Computed values

[AM05] Cr3Cu (Cmmm): mean atomic volume = 11.1 Å³ per atom
[hybrid DFT (HSE06)] Cd2Cu4GeS8Si (Amm2), keeping the Cu4Zn2SiGeS8 lattice: calculated lowest direct band-gap energy E_dir = 2.260 eV
[r2SCAN+D3(BJ)] Ga4In2S3Se2Te (Cm), [010]–[001] shear strain: +4.5%: energy difference ΔE with respect to the unstrained lattice = 1.648 meV atom⁻¹, τ = 0.469 GPa
[hybrid DFT (HSE06)] Al3B5PSb7 (Pmm2), -1.6% [100] uniaxial strain: average DOS within approximately ±0.4 eV of the Fermi level = 0.034 states/eV per atom
[DFT (PBEsol)] Ag4In4S3Se5 (P1): mean atomic volume = 25.9 Å³ per atom
[DFT (PBEsol)] Cd3SeTe2 (Immm): mean atomic volume = 25.5 Å³ per atom
[HLE17] Ga2PtSiSr (I4mm): average DOS within approximately ±0.2 eV of the Fermi level = 0.375 states/eV per atom
[N12] Co3CuInSn (P3m1): heat of formation = -0.07 eV/atom
[PBEsol+DMFT] RuCu4Ag4 (I4/mmm): long-time d-shell moment in the paramagnet (maximum over sites) = 0.838 μB, maximum equal-time d-shell moment = 1.641 μB, quasiparticle mass enhancement = 1.651
[PET-OMAD-S (machine-learned potential)] CdMg2S2Se (R3m): lowest optical-branch frequency at the BZ center (negative for an imaginary mode) = 43.46 1/cm
[MN15] Li2MgSe4Sn (I-4): calculated lowest direct band-gap energy E_dir = 3.994 eV; vs measured: Li2MgSe4Sn (orthorhombic diamond-like, Pmn21): band gap = 2.62 eV (powder, 300 K, UV-vis-NIR diffuse reflectance)
[DFT (PBEsol)] Sc5Ru4Ga (P4/mmm): mean atomic volume = 16.4 Å³ per atom
[MACE-MPA-0 (machine-learned potential)] MgPt2 (Fd-3m) (remark: without LO-TO splitting): highest-frequency Γ mode without LO–TO splitting = 243 1/cm
[DFT-LDA] Au3Mn2Pt3 (Pmmm) (remark: doubtful: it includes the strain energy of another functional's geometry): heat of formation = -0.06 eV/atom
[DFT (r2SCAN)] CaGa4O7 (C2/c), +1.5% [010] uniaxial strain: lattice parameter a = 13.06 Å, lattice parameter b = 9.284 Å, c = 5.615 Å, calculated density = 4.346 g/cm^3, average nearest-neighbor distance = 1.876 Å, minimum distance from Ga to its nearest neighbors = 1.814 Å
[rev-vdW-DF2] 1T-titanium disulfide (P-3m1): bulk modulus = 42 GPa; vs measured: bulk modulus = 45.9 GPa (by x-ray diffraction under pressure)